Experimentally, Ni2Zr (Fd-3m) has a volume of 13.78 Å³/atom (diffraction). At the PBE level, Ni<sub>2</sub>Zr (space group Fd-3m) shows a volume of 14.1 A^3/atom.
At the HSE06+D3 level, Au<sub>2</sub>LiS<sub>4</sub>Ta (space group P2/m) shows a volume of 19.1 A^3/atom.
According to r2SCAN, B<sub>2</sub>CoRe<sub>6</sub> (space group Pbcn) has a volume of 12.1 A^3/atom.
According to r²SCAN+rVV10, Ba<sub>2</sub>LaRbTe<sub>4</sub> (space group P2<sub>1</sub>/m) has a volume of 41.9 A^3/atom.
Experimentally, CsUO3Cl (P21/m) has a volume of 22.59 Å³/atom (296 K, diffraction). At the r2SCAN level, CsUO3Cl (space group P21/m) shows a volume of 23.1 A^3/atom.
In the lab, B4Co2Mo (Immm) shows a volume of 8.34 Å³/atom (diffraction). At the PBE level, B<sub>4</sub>Co<sub>2</sub>Mo (space group Immm) shows a volume of 8.2 A^3/atom.
According to r²SCAN+rVV10, LaO<sub>4</sub>Pa (space group I4<sub>1</sub>/amd) has a volume of 13.9 A^3/atom.
At the r2SCAN level, Ge<sub>9</sub>Mn<sub>16</sub> (space group I4/mmm) shows a volume of 17.4 A^3/atom.
When CrLi2N3Sr (Pbca) is measured, the volume is 12.65 Å³/atom (diffraction). According to r2SCAN, CrLi<sub>2</sub>N<sub>3</sub>Sr (space group Pbca) has a volume of 12.4 A^3/atom.
According to r2SCAN, CoRuSb<sub>4</sub> (space group C2/m) has a volume of 20.8 A^3/atom.
At the r²SCAN+rVV10 level, KTe<sub>4</sub>ThY (space group P2<sub>1</sub>/m) shows a volume of 37.1 A^3/atom.
According to r²SCAN+rVV10, I<sub>6</sub>KRbSn (space group I-4) has a volume of 41.2 A^3/atom.
According to r2SCAN, CdFeO<sub>3</sub> (space group Cm) has a volume of 10.5 A^3/atom.
At the r2SCAN level, La<sub>2</sub>O<sub>10</sub>Ti<sub>3</sub>Tl<sub>2</sub> (space group C2/m) shows a volume of 13.9 A^3/atom.
At the r²SCAN+rVV10 level, Rb2Ag2HfS4 (space group C222) shows a volume of 26.8 A^3/atom.
According to r2SCAN, Ba<sub>4</sub>CaIn<sub>2</sub>Pt (space group Fmmm) (no spin) has a volume of 40.1 A^3/atom.
According to r2SCAN, Ba2AuP (space group P21/m) has a volume of 38.3 A^3/atom.
According to PBE, Mg4PdO5 (space group C2/m) has a volume of 10.1 A^3/atom.
Experimentally, PdSbTe (P213) has a volume of 23.27 Å³/atom (diffraction). At the r²SCAN+rVV10 level, testibiopalladite (PdSbTe) shows a volume of 23.7 A^3/atom.
At the r2SCAN level, Co<sub>4</sub>Fe<sub>2</sub>MnTi (space group I4/mmm) shows a volume of 12.0 A^3/atom.
Experiment gives BiCsF6 (R-3) a volume of 18.78 Å³/atom (diffraction). According to r2SCAN, BiCsF<sub>6</sub> (space group R-3) has a volume of 18.7 A^3/atom.
According to r2SCAN, BaSr2AlO4F (space group I4/mcm) has a volume of 14.8 A^3/atom.
According to r2SCAN, CoPt<sub>2</sub>Rh<sub>2</sub> (space group I4/mmm) has a volume of 13.9 A^3/atom.
According to r²SCAN+rVV10, CsMg4P3 (space group P4/mmm) has a volume of 24.7 A^3/atom.